Benchmark for Cs2UAs2O9 (Pmmn)

Volume
- calculated, r2SCAN: 19.39 Å³/atom
- expt.: 19.07 Å³/atom (293 K, diffraction)